Simulation summary

NdSF (Cmme)
functional: HSE06 hybrid DFT
largest local magnetic moment (spin contribution): 2.938 μB

Rb₂K₃AgO₂Te (Pmm2), +2% isotropic strain within the (100) plane
functional: r2SCAN meta-GGA
lowest zone-centre optic mode frequency (negative when imaginary): 49.10 1/cm
mean clamped-ion dielectric constant: 3.193
mean long-wavelength refractive index: 1.787

CdAlNO (Pmc2₁), fixed ZnAlNO cell
functional: AM05
mean clamped-ion dielectric constant: 4.841
mean long-wavelength refractive index: 2.200

PdNb₂Se₆ (C2/m), fixed PdNb₂S₆ cell
functional: HSE06 hybrid DFT
density of states within about 0.2 eV of the Fermi energy: 0.133 states/eV per atom

Mg₂ZnCdSe₄ (Cm)
functional: HSE06 hybrid DFT
mean atomic volume: 26.2 Å3/atom

NaLaOsH₆ (F4̄3m)
functional: r2SCAN+rVV10+SOC
CBM effective mass: 0.80 m_0

Cu₁₀InSn (C2/m), -1.6% isotropic strain within the (010) plane
functional: OFR2
density of states within about 0.4 eV of the Fermi energy: 0.281 states/eV per atom

NiSn (P63/mmc), -0.75% uniaxial strain along [0001]
functional: WC
mean atomic volume: 16.7 Å3/atom
lab value: unstrained NiSn (P63/mmc): volume 18.18 Å³/atom (diffraction)

Cu₃N (P6₃22)
functional: r2SCAN meta-GGA
lattice parameter a: 4.761 Å
c lattice constant: 4.408 Å
volumetric mass density: 7.856 g cm⁻³
⟨dNN⟩: 1.974 Å
lab value: Cu3N (phase not stated): density 5.84 g/cm³ (cubic crystals)

TaNbCo6 (Fm-3m)
functional: PET-OMat-S (machine-learned potential)
bulk elastic modulus: 211 GPa

BaSrHf2O6 (R3)
functional: HSE06 hybrid DFT
calculated band-gap energy: 6.08 eV

InAl₂GaAs₂Sb₂ (Pm)
functional: HISS
mean atomic volume: 26.9 Å3/atom

KYIn₂I₅Cl (P1)
functional: HSE06 hybrid DFT
avg. NN distance (I): 3.049 Å

TiNiAl₂ (P4/mmm)
functional: RPA@r2SCAN
formation energy: -0.47 eV/atom

CsRbO2Cl (Cm)
functional: HSEsol+SOC
density of states within about 0.2 eV of the Fermi energy: 0.848 states/eV per atom

Ba₂AlInO₅ (Fmm2)
functional: r2SCAN meta-GGA
CBM effective mass: 0.48 m_0